Computed values

At the r2SCAN+D3(BJ) level, a 2D sheet of Hf2SnSe6 (P-31m, #162) (4 layers) shows a theoretical smallest direct gap of 0.762 eV.

At the GGA-PBEsol level, a (10-10) slab of NaSrBi (P-62m, #189) (14.4 Å film) shows a theoretical smallest direct gap of 0.277 eV.

At the HSE06 hybrid DFT level, Ti3Pt3Ge2Si (Imm2, #44) shows a theoretical smallest direct gap of 1.802 eV and a hole mass (harmonic mean over directions) of 0.609 m_e.

At the GGA-PBEsol level, CaTlSbCl6 (P312, #149) shows a theoretical smallest direct gap of 3.171 eV.

According to HSE06 hybrid DFT, a (100) slab of Rb3AuSn4 (Pmmn, #59) (14.1 Å film) has a theoretical smallest direct gap of 0.891 eV.

According to GGA-PBEsol, a (110) film of Rb2TeO2F4 (about 10 Å thick ({10-10} on the underlying hexagonal axes), with Tl for the outermost Rb) has a theoretical smallest direct gap of 3.163 eV.

At the HISS level, a sheet of ThOPo (P4/nmm) (1 layer) shows a theoretical smallest direct gap of 1.726 eV and a hole mass (harmonic mean over directions) of 0.252 m_e.

At the HSE06 hybrid DFT level, a (100) slab of SnGe4C (I-4m2, #119) (7.6 Å film, hydrogen-capped) (remark: doubtful) shows a theoretical smallest direct gap of 0.204 eV.

At the HSE06 hybrid DFT level, YH2Cl (P6/mmm, #191) shows a theoretical smallest direct gap of 2.086 eV.

At the HISS+SOC level, a (10-11) slab of Hf2CN4 (P-3m1, #164) (5.7 Å film) shows a theoretical smallest direct gap of 4.511 eV.

According to HSE06 hybrid DFT, the (100) surface of Ge9C (Imm2) (7.7 Å film) has a theoretical smallest direct gap of 0.737 eV.

At the HSE03 level, the (010) surface of Cd2ZnSeTe2 (Cm) (8.8 Å film) shows a theoretical smallest direct gap of 2.164 eV.

According to HSE06 hybrid DFT, Ag5F4Br (I4/m, #87) has a theoretical smallest direct gap of 1.992 eV.

At the HSE06 hybrid DFT level, a (010) slab of Ca4PBr5 (C2/m, #12) (4.2 Å film) shows a theoretical smallest direct gap of 2.555 eV.

At the HISS+SOC level, the (11-20) surface of Ga3Al2PSb4 (R3m) (6.4 Å film) shows a theoretical smallest direct gap of 0.911 eV.

At the HISS level, a (110) slab of MgSnSb2 (I-42d, #122) (9.2 Å film) shows a theoretical smallest direct gap of 1.354 eV.

According to GW (G0W0 from r2SCAN), a (001) slab of cadmium hexafluorozirconate (Fm-3m, #225) (4.2 Å film) has a theoretical smallest direct gap of 9.507 eV.

At the HSE12s level, RuIn3 (P4_2/mnm, #136) shows a theoretical smallest direct gap of 1.034 eV.

When LaTiO3 (orthorhombic perovskite, Pbnm, Pnma) is measured, the band gap is 0.2 eV. At the HISS+SOC level, lanthanum titanium trioxide (C2/m, #12) (remark: doubtful) shows a theoretical smallest direct gap of 0.560 eV.

At the HSE06 hybrid DFT level, the (101) surface of Li4SSe (P4/mmm) (16.7 Å film) shows a theoretical smallest direct gap of 4.141 eV.

According to HSE06 hybrid DFT, the (100) surface of In5P2AsSb2 (Imm2) (8.7 Å film) has a theoretical smallest direct gap of 1.567 eV.

According to r2SCAN meta-GGA, a (11-20) slab of Cd3S2Te (P3m1, #156) (4.3 Å film) has a theoretical smallest direct gap of 2.476 eV.

Experiment gives bulk PbSe0.5Te0.5 (alloy, Fm-3m) a band gap of 0.3 eV (300 K, optical gap). According to DFT-LDA, a (010) slab of Pb2SeTe (C2/m, #12) (11.1 Å film) has a theoretical smallest direct gap of 0.333 eV.

According to HISS, strontium tellurate (P2/c, #13) has a theoretical smallest direct gap of 4.858 eV.

According to HSE06 hybrid DFT, a (001) slab of bismuth fluoride (Cmcm, #63) (10.9 Å film) has a theoretical smallest direct gap of 6.444 eV.

As measured, bulk Rb2ZrCl4Br2 (alloy, Fm-3m) has an optical gap of 3.78 eV (optical band gap). At the HSEsol level, the (010) surface of Rb2ZrCl4Br2 (C2/m) (3.6 Å film) shows a theoretical smallest direct gap of 4.585 eV.

According to mBEEF, a 2D sheet of Mo2SSeTe2 (C2/m, #12) (2 layers) has a theoretical smallest direct gap of 1.352 eV.

At the rVV10 level, SnZnSeTe (P63mc) shows a theoretical smallest direct gap of 0.440 eV.

According to HSE06 hybrid DFT, the (010) surface of SrTlO2Br (P21/m) (8.7 Å film) has a theoretical smallest direct gap of 3.512 eV.

At the GAM level, a (010) slab of thallium(III) selenide (C2/c, #15) (12.6 Å film) shows a theoretical smallest direct gap of 0.839 eV.

At the HSE03 level, a 2D sheet of InSbGeTe4 (R3m, #160) (2 layers) shows a theoretical smallest direct gap of 0.635 eV.

At the HSE06 hybrid DFT level, a (100) slab of ScCuSSe (C2/m, #12) (12.4 Å film) shows a theoretical smallest direct gap of 1.704 eV.